Calculated properties

When WFeIr2 in P4/mmm is calculated with HSE06, the electronic density of states near the Fermi level (within about 0.2 eV) is 0.298 states/eV per atom, the mean carrier speed at the Fermi energy is 5.530 10⁵ m/s, the G_VRH is 237.5 GPa, the VRH-averaged elastic modulus E is 585.4 GPa, the c11 is 587.5 GPa and the c12 is 247.5 GPa.
When Cu4STe3 in No. 99 is calculated with r²SCAN+rVV10, the ρ_calc is 6.610 g/cc, the mean NN distance is 2.474 Å, the lattice constant a is 3.772 Å, the length of lattice vector c is 11.81 Å and the d_avg (Cu site to first-shell neighbours) is 2.559 Å.
When Ca6Sc2O in No. 225 is calculated with SevenNet-l3i5 (machine-learned potential), the V/N is 30 Å³/atom.
When NbGe2 in I4/mmm (-1.5% biaxial strain in the (001) plane) is calculated with r²SCAN, the calculated energy band gap is 0.0 eV. Experimentally, unstrained NbGe2 (P6222) has a band gap of 0 eV (a metal, no gap).
We ran r²SCAN on CuCo2GaTe4 in I-42m (remark: not the ground state; doubtful) and found that its V/N is 25 Å³/atom.
When barium iron tantalate in No. 123 (-0.8% biaxial strain in the (001) plane) is calculated with PET-OMat-S (machine-learned potential) (remark: not the ground state), the strain energy is 1.720 meV per atom and the avg. in-plane stress (+ = tension) is -2.518 GPa.
When CrFe2Si3 in No. 65 is calculated with r²SCAN, the electronic density of states near the Fermi level (within about 0.2 eV) is 0.287 states/eV per atom, the degree of spin polarisation around EF is -6.14 %, the G_VRH is 108.3 GPa, the VRH-averaged elastic modulus E is 266.7 GPa, the largest on-site spin moment is 1.973 Bohr magnetons and the orbital moment m_orb of the most strongly magnetic element is 0.031 Bohr magnetons.
We ran HSE06+SOC on NpI3 in P63/m (remark: not the ground state) and found that its magnetic moment is 0.9 μB/atom.
When FeNi6Ge in No. 123 is calculated with LDA, the electronic density of states near the Fermi level (within about 0.2 eV) is 0.784 states/eV per atom, the degree of spin polarisation around EF is -34.07 % and the largest on-site spin moment is 2.761 Bohr magnetons.
When YRh2B2C in I4/mmm (at 10 GPa) is calculated with r²SCAN, the electronic density of states near the Fermi level (within about 0.2 eV) is 0.309 states/eV per atom.
When MgHgTe2 in Amm2 is calculated with LDA, the configurational energy (I-42d ordering taken as zero) is -3.229 meV per atom.
When La2C2N4ClF in No. 6 is calculated with r²SCAN, the calculated energy band gap is 3.7 eV.
We ran rMS-RPBEl on Mn3Ni in No. 139 (at 2 GPa) (remark: doubtful) and found that its electronic density of states near the Fermi level (within about 0.2 eV) is 0.919 states/eV per atom, its mean carrier speed at the Fermi energy is 3.135 10⁵ m/s, its degree of spin polarisation around EF is 2.69 % and its largest on-site spin moment is 2.429 Bohr magnetons.
When C13H6F3I2N in P212121 (at 2 GPa) is calculated with LDA, the calculated direct band gap is 1.695 eV.
We ran PBEsol on TiV2CrC4 in No. 160 and found that its ρ_calc is 5.861 g/cc, its mean NN distance is 2.054 Å, its lattice constant a is 2.923 Å, its length of lattice vector c is 28.70 Å and its mean distance between the titanium site and the 6 closest atoms is 2.114 Å.
We ran TASK on RbNiO6I in No. 149 (at 6 GPa) and found that its strong-absorption onset (α = 10 μm⁻¹) is 2.135 eV, its reflectance (589 nm) is 24.86 %, its real refractive index (589 nm) is 2.930, its absorption index k at 589 nm is 0.393, its real refractive index (193 nm) is 1.096 and its absorption index k at 193 nm is 0.845.